Computed values

With DFT-HSE06, we obtain for tetragonal Ag2TlBSe4 (I-4, no. 82) a theoretical band gap of 0.9 eV.

With DFT-PBEsol, we obtain for In3PAsSb (P3m1) an elastic constant C44 of 21.84 GPa, a Poisson's ratio (Hill average) of 0.299, a Vickers hardness (empirical estimate) of 3.692 GPa, a longitudinal speed of sound in a polycrystal of 3.973 km/s, a transverse speed of sound in a polycrystal of 2.126 km/s and an elastic Debye temperature of 229.4 K.

With DFT-HSE06, we obtain for triclinic Ga2Sb2TeS3Se2 (P1, no. 1) (on the lattice of Ga2Al2TeS3Se2) (remark: without LO-TO splitting) a highest zone-center phonon of 370 cm⁻¹.

With DFT-r2SCAN, we obtain for L12 VPt3 (-1% uniaxial strain along [111]) a volume of 15 Å³ per atom. Experiment gives unstrained VPt3 (Pm-3m) a volume of 14.49 Å³/atom (diffraction).

Calculations on MnHfF6 (R-3) with rev-vdW-DF2 (remark: doubtful: it includes the strain energy of another functional's geometry) yield a formation energy of -3.3 eV per atom.

Calculations on tetragonal Ta3PdZn2 (P4/mmm, no. 123) with PET-OMat-S (machine-learned potential) yield an elastic constant C44 of 119.2 GPa, a Poisson's ratio (Hill average) of 0.309, a longitudinal speed of sound in a polycrystal of 4.438 km/s, a transverse speed of sound in a polycrystal of 2.334 km/s and an elastic Debye temperature of 307.2 K.

With DFT-PBEsol, we obtain for tetragonal TiAu2Sn (P4/mmm, no. 123) a lowest optical phonon at the zone centre (negative if imaginary) of 38.97 cm⁻¹, a resistivity from phonons at 300 K (in the basal plane) of 34.54 μΩ cm, a resistivity from phonons at 300 K (along c) of 23.53 μΩ cm, an electron-phonon coupling constant λ of 0.417 and an electrons' mean free path at 300 K of 4.352 nm.

Calculations on Nb4CN3 (Fmm2) with rev-vdW-DF2 yield a density of states within about 0.4 eV of the Fermi level of 0.361 states/eV per atom.

With DFT-PBEsol, we obtain for tetragonal LiBaTlSb2 (I-4m2, no. 119) a lowest optical phonon at the zone centre (negative if imaginary) of 49.87 cm⁻¹.

Calculations on monoclinic Y2AlInO6 (Cm, no. 8) with vdW-DF2 yield a formation energy of -3.3 eV per atom.

Calculations on trigonal In5ScN6 (P31m, no. 157) with DFT-HSE06 yield a theoretical band gap of 1.7 eV.

Calculations on orthorhombic GaBNAs (Pmc21, no. 26) (on the lattice of GaBNP) with DFT-HSE06 yield a theoretical smallest direct gap of 0.899 eV.

With DFT-HSE06, we obtain for orthorhombic HfZr2Ti3Nb3Pd3 (Cmm2, no. 35) a density of states within about 0.4 eV of the Fermi level of 0.719 states/eV per atom and an energy of mixing from HfTiNbPd and ZrTiNbPd in the P4mm structure of 0.048 meV/atom.

Calculations on orthorhombic ordered In0.75Al0.25As (Pmm2, no. 25) with HISS yield a highest zone-centre vibration of the computed cell of 357.6 cm⁻¹.

With DFT-PBEsol, we obtain for hexagonal VCrIr3Ni3 (P-6m2, no. 187) a formation energy of -0.2 eV per atom.

With BEEF-vdW, we obtain for orthorhombic ordered Ta0.5Nb0.5Mo4 (Cmmm, no. 65) (+2% biaxial strain in the (001) plane) a mean in-plane stress, positive in tension of 6.771 GPa.

Calculations on Ba3GeO5 (P-43m) with MS1 (remark: doubtful) yield a hole mass (harmonic mean over directions) of 1.090 m_e.

Calculations on Al3GaS4Se2 (Cm) with vdW-DF3-opt1 yield a volume of 24 Å³ per atom.

With DFT-PBEsol, we obtain for tetragonal CsAgPo (P4/nmm, no. 129) a volume of 36 Å³ per atom.

Calculations on orthorhombic MoRu (Pmmn, no. 59) with DFT-PBEsol yield a volume of 14 Å³ per atom.

With BEEF-vdW, we obtain for tetragonal Co2NiAl (P4/mmm, no. 123) (at 3 GPa) a density of states within about 0.2 eV of the Fermi level of 1.166 states/eV per atom, a mean Fermi velocity of 1.833 10⁵ m/s, a spin polarisation near the Fermi level of -79.06 % and a largest spin moment on one atom of 1.397 μB.

Calculations on rhombohedral ordered Hg0.2Zn0.8Te (R3m, no. 160) with DFT-HSE06 yield a lattice constant a of 4.402 Å, a lattice constant c of 54.04 Å, a density of 6.042 g/cm³, a mean distance to the nearest neighbour of 2.676 Å, a shortest distance from Zn to its first shell of neighbours of 2.655 Å and a longest distance from Zn to its first shell of neighbours of 2.684 Å.

Calculations on hexagonal TaNi6In (P-6m2, no. 187) with DFT-r2SCAN yield a volume of 12 Å³ per atom.

Calculations on half-Heusler TiPtGe (F-43m) (+1.5% biaxial strain in the (110) plane) with DFT-r2SCAN yield a theoretical band gap of 0.9 eV.